{"formula": "fluorite calcium fluoride", "xc": "HSEsol", "remark": "of the electrons alone, at long wavelengths", "refr. index": 1.46, "birefringence": 0.000, "expt.": "refractive index 1.434 (average index); CaF2 (Fm-3m): size of the birefringence 0.0025 (evaporated film, from columnar microstructure, optic axis normal to film)"}
{"formula": "PdK2Se10", "sg": "Pbam, orthorhombic", "xc": "BLYP", "remark": "it relaxed far from the starting structure", "ΔH_f [eV per atom]": -0.41}
{"formula": "Ba2B10O17", "sg": "P-1", "xc": "B3LYP", "remark": "it relaxed far from the starting structure", "lattice constant a [Å]": 6.798, "unit cell dimension b [Å]": 10.176, "unit-cell edge length c [Å]": 10.296, "α [°]": 75.04, "β [°]": 82.41, "lattice angle γ [°]": 71.97}
{"formula": "Ag2Mo2O7", "sg": "P-1", "case": "on the r2SCAN+D4 structure", "xc": "r2SCAN meta-GGA", "ε_∞": 5.61}
{"formula": "chalcopyrite CuTlSe2", "xc": "r²SCANh", "ΔH_f [eV per atom]": -0.34, "expt.": "formation enthalpy -97.91 kJ/mol (298 K, EMF)"}
{"formula": "rubidium cobalt fluoride", "sg": "Pm-3m, cubic", "xc": "r²SCANh", "remark": "the highest polar mode's", "TO(Γ) frequency [cm⁻¹]": 391}
{"formula": "C14 Laves phase Mn2Hf", "xc": "r2SCAN meta-GGA", "ΔH_f [eV per atom]": -0.19, "expt.": "formation enthalpy -61 kJ/mol (give or take 0.021, by direct synthesis calorimetry)"}
{"formula": "BaKB5O9", "sg": "P2_1/c, monoclinic", "xc": "HSE06+D3", "calculated lowest direct bandgap [eV]": 6.94}
{"formula": "Nb2SnC MAX phase", "sg": "P63/mmc", "xc": "rVV10", "lattice constant a [Å]": 3.294, "unit-cell edge length c [Å]": 13.960, "expt.": "a = 3.241, c = 13.802 Å"}
{"formula": "Cs", "sg": "Fm-3m", "xc": "HSE06+D3", "lattice constant a [Å]": 7.588}
{"formula": "rock salt NaCl", "sg": "Fm-3m, cubic", "xc": "BLYP", "bulk modulus K [GPa]": 22, "expt.": "bulk modulus 25.3 GPa"}
{"formula": "scheelite gadolinium lithium fluoride", "xc": "AM05", "magnetization M [μ_B/atom]": 1.17}
{"formula": "LuCd4O10B3", "sg": "Cm, monoclinic", "xc": "DFT-LDA", "volume [Å^3/atom]": 11.2, "expt.": "volume 11.77 Å³/atom (293 K, diffraction)"}
{"formula": "triclinic zinc molybdate", "xc": "r²SCANh", "static dielectric constant": 8.4, "expt.": "static permittivity 8.67 (ceramic, microwave frequency)"}
{"formula": "cubic hafnium(IV) nitride", "sg": "I-43d, cubic", "xc": "AM05", "ΔH_f [eV per atom]": -1.62}
{"formula": "3C-silicon carbide", "sg": "F-43m, cubic", "xc": "r2SCAN meta-GGA", "volume [Å^3/atom]": 10.3, "expt.": "volume 10.35 Å³/atom (diffraction)"}
{"formula": "MnPS3", "sg": "C2/m", "xc": "revPBE+D3", "remark": "D3 may have made this false", "calculated VBM–CBM gap [eV]": 0.91, "expt.": "band gap 2.94 eV (layered MPS3 structure, 5 K, optical)"}
{"formula": "B1 lithium hydride", "xc": "rVV10", "volume [Å^3/atom]": 8.0, "expt.": "volume 8.45 Å³/atom (diffraction)"}
{"formula": "rock-salt EuS", "sg": "Fm-3m", "xc": "DFT (PBEsol)", "magnetization M [μ_B/atom]": 3.46, "expt.": "saturation moment per atom 3.5 μB (fcc)"}
{"formula": "Rh2Si", "sg": "Pnma, orthorhombic", "xc": "BEEF-vdW", "lattice constant a [Å]": 5.528, "unit cell dimension b [Å]": 3.966, "unit-cell edge length c [Å]": 7.423, "expt.": "a = 5.41, b = 3.93, c = 7.38 Å (X-ray diffraction, on the paper's own axes)"}
{"formula": "PtPr", "sg": "Pnma, orthorhombic", "xc": "revPBE", "volume [Å^3/atom]": 25.4}
{"formula": "MgCr2O4", "sg": "Fd-3m", "xc": "r²SCAN+D3", "spin moment at the Cr site [Bohr magnetons]": 2.41, "expt.": "ordered moment 2.2 μB (spinel, for Cr)"}
{"formula": "cubic perovskite rubidium calcium fluoride", "xc": "PBE0", "bulk modulus K [GPa]": 51, "expt.": "bulk modulus 50.33 GPa (cubic perovskite, 298 K, adiabatic, from single-crystal elastic constants, ultrasonic pulse)"}
{"formula": "zinc blende gallium antimonide", "sg": "F-43m, cubic", "xc": "r²SCANh", "calculated VBM–CBM gap [eV]": 0.90, "expt.": "band gap 0.67 eV (direct)"}